When tetragonal Mg3Pt4Ga (No. 123) is calculated with MACE-MPA-0 (machine-learned potential), the lowest ω_opt(Γ) (< 0 if imaginary) is 46.53 cm^-1.
We ran r2SCAN meta-GGA on Li2SnS2Se (Cmc21) and found that its computed bandgap energy is 2.59 eV.
We ran DFT (PBEsol) on rhombohedral Ti4WC4N (No. 166) and found that its DOS near EF (about ±0.2 eV) is 0.337 states/eV per atom.
We ran PET-OMAD-S (machine-learned potential) on orthorhombic BeSiN2 (Pna21) and found that its volume per atom is 8.3 Å³/atom. When it is measured, the volume is 8.36 Å³/atom (diffraction).
We ran DFT (PBEsol) on tetragonal PdNi12Ag3 (No. 123) and found that its magnetic moment is 0.41 μB per atom.
When Fe2NiPb (P4/mmm) is calculated with LAK, the volume per atom is 15.6 Å³/atom.
We ran HSE06+D3(BJ) on cubic cesium tin trichloride and found that its computed minimum direct band gap is 1.370 eV. When it is measured, the band gap is 2.83 eV (cubic perovskite, powder, 300 K, UV-visible diffuse reflectance).
We ran rSCAN on hexagonal Y5Ge3 (No. 193) and found that its DOS near EF (about ±0.4 eV) is 0.537 states/eV per atom.
We ran DFT (PBEsol) on TiNb9 (P4/mmm) and found that its volume per atom is 17.4 Å³/atom.
We ran MACE-MPA-0 (machine-learned potential) on orthorhombic Pt3Pd2In (No. 70) (at 2.5 GPa) and found that its volume per atom is 16.0 Å³/atom.
We ran MACE-MPA-0 (machine-learned potential) on Ti5Al11 (P4mm) and found that its volume per atom is 15.7 Å³/atom.
When orthorhombic WMoC (No. 29) (-0.8% uniaxial strain along [001]) is calculated with DFT (PBEsol), the DOS near EF (about ±0.4 eV) is 0.522 states/eV per atom, the strain-induced change in total energy is 1.114 meV atom⁻¹ and the uniaxial stress (tension positive) is -3.287 GPa.
We ran HSE06 hybrid DFT on CsCuSe (Cmcm) and found that its ΔHf is -0.89 eV per atom.
We ran rVV10 on monoclinic C5H10F6N2O4S2 (No. 14) and found that its unit cell dimension a is 7.437 angstrom, its cell parameter along the b axis is 14.16 angstrom, its lattice parameter c is 12.32 angstrom, its crystallographic density Dx is 1.817 g/cm3, its mean nearest-neighbour (NN) spacing is 1.254 angstrom and its angle between the a and c axes of the conventional cell is 106.7 °.
When MgZn2Cl6 (C2/m) is calculated with HSE06 hybrid DFT (remark: doubtful: it includes the strain energy of another functional's geometry), the ΔHf is -1.50 eV per atom.
When rhombohedral HfNbSnS6 (No. 146) is calculated with HSE06 hybrid DFT, the computed bandgap energy is 0.00 eV.
When AlBN2 (Pmm2) (at 8 GPa) is calculated with r²SCAN+rVV10, the maximum distance from Al to its first-shell neighbors is 1.802 angstrom and the relative volume variation is -12.55 %.
We ran r2SCAN meta-GGA on monoclinic LaYRh2In4 (No. 12) (at 3 GPa) and found that its maximum distance from Rh to its first-shell neighbors is 3.206 angstrom and its relative volume variation is -3.083 %.
We ran HSE06 hybrid DFT on orthorhombic Sb2Al3PAs4 (No. 44) and found that its computed bandgap energy is 0.00 eV.
We ran optPBE-vdW on monoclinic FeO2I (No. 12) and found that its computed bandgap energy is 0.00 eV.
When CsTl2NbSe4 (I-42m) is calculated with HSE06 hybrid DFT, the ΔHf is -0.88 eV per atom.
When rhombohedral ZnCN2 (zinc cyanamide) (No. 166) (-2% uniaxial strain along [1-100]) is calculated with HSE06 hybrid DFT, the computed minimum direct band gap is 4.787 eV.
We ran HSEsol on orthorhombic Rb2Ag2ZrSe4 (No. 21) (at 4 GPa) and found that its computed minimum direct band gap is 2.707 eV and its optical transition energy (median) is 6.019 eV.
When SbFeO3 (R3c) is calculated with HSE06 hybrid DFT (remark: not the ground state), the magnetic moment is 1.00 μB per atom.
We ran DFT (PBEsol) on MnCoGe (P63/mmc) and found that its crystallographic density Dx is 8.826 g/cm3, its mean nearest-neighbour (NN) spacing is 2.383 angstrom, its unit cell dimension a is 4.019 angstrom, its lattice parameter c is 5.017 angstrom and its ⟨d⟩ from the Mn site to its 14 NNs is 2.619 angstrom. When MnCoGe (P63/mmc) is measured, a = 4.067, c = 5.284 Å (neutron diffraction).
We ran SevenNet-l3i5 (machine-learned potential) on tetragonal MnH2 (manganese dihydride) (No. 139) (remark: not the ground state) and found that its volume per atom is 6.5 Å³/atom.
When Mg2GdAg (I4/mmm) is calculated with DFT (PBEsol), the unit cell dimension a is 4.933 angstrom, the lattice parameter c is 7.021 angstrom, the crystallographic density Dx is 6.099 g/cm3 and the mean nearest-neighbour (NN) spacing is 3.027 angstrom.
When trigonal CaZrWO6 (No. 149) is calculated with HSE06 hybrid DFT (remark: doubtful), the directionally averaged hole effective mass (harmonic mean) is 4.035 mₑ.
When orthorhombic HfSiO4 (hafnium silicate) (No. 65) is calculated with DD-PBE0, the computed bandgap energy is 4.14 eV. In the lab, HfSiO4 (amorphous) shows a band gap of 6.0 eV.
When rhombohedral Al6BAs7 (No. 160) is calculated with PBEsol+D3(BJ) (remark: doubtful: it includes the strain energy of another functional's geometry), the ΔHf is -0.24 eV per atom.
We ran TASK on wurtzite-stannite Cu2MnSiSe4 and found that its magnetic moment is 0.62 μB per atom.
We ran rev-vdW-DF2 on SnGe6Se3Te4 (R3m) (-0.75% biaxial strain in the (0001) plane) and found that its computed bandgap energy is 0.17 eV.